When HfNi5 [F-43m] is calculated with r²SCAN, the volume is 12 Å^3/atom. When CaMo2O5 [P21/m] is calculated with LDA+U, the mean density of states in a window of roughly ±0.4 eV centred on E_F is 0.409 states/eV per atom. When beta-WSi2 (+1.6% [11-20] uniaxial strain, lateral dimensions fixed) is calculated with r²SCAN (remark: without LO-TO splitting), the highest phonon wavenumber at q = 0 (without LO–TO splitting) is 417 cm-1. When WSi2 (I4/mmm) is measured, the highest zone-centre phonon is 450 cm⁻¹ (film, Raman scattering). When Hf2Mo [Cmcm] is calculated with HSE, the computed band gap E_g is 0.0 eV. We ran HSE on ScSb3STe5 [R3m] and found that its electron effective mass is 0.19 m0. We ran r²SCAN on Au4ZrS4 [I-42m] and found that its mass density is 8.202 g/cc, its mean distance to the closest neighbouring atom is 2.509 angstrom, its unit cell dimension a is 5.962 angstrom, its c lattice constant is 11.48 angstrom and its ⟨d_NN⟩ (Au site, 4-fold coordination) is 2.551 angstrom. We ran PET-MAD-S 1.6 (machine-learned potential) on Mg3Zr2 [R-3m] ((0001) plane strained biaxially by +2%) (remark: without LO-TO splitting) and found that its highest phonon wavenumber at q = 0 (without LO–TO splitting) is 243 cm-1. We ran GGA-PBEsol on MgLaNiSi2 [I-4m2] and found that its volume is 18 Å^3/atom. When In4P2AsSb [P3m1] is calculated with PBEsol+D3, the volume is 28 Å^3/atom. When TiTaW2 [F-43m] is calculated with GGA-PBEsol, the second-order elastic constant C44 is 79.09 GPa, the direction-averaged Drude plasma frequency is 7.841 eV, the orientationally averaged ρλ figure of merit is 4.989 10⁻¹⁶ Ω m², the polycrystalline Poisson's ratio ν (Hill average) is 0.346, the longitudinal acoustic velocity (polycrystalline average) is 4.712 km s⁻¹ and the aggregate shear-wave velocity V_S is 2.289 km s⁻¹. When Li4HF3 [Pm-3m] is calculated with GGA-PBEsol, the computed minimum direct band gap is 6.834 eV. We ran HISS+SOC on CsNaOsO4 [I-4] and found that its second-order elastic constant C33 is 24.16 GPa, its second-order elastic constant C44 is 3.84 GPa, its polycrystalline Poisson's ratio ν (Hill average) is 0.335, its longitudinal acoustic velocity (polycrystalline average) is 2.415 km s⁻¹, its aggregate shear-wave velocity V_S is 1.203 km s⁻¹ and its θ_D from the mean sound velocity is 140.1 K.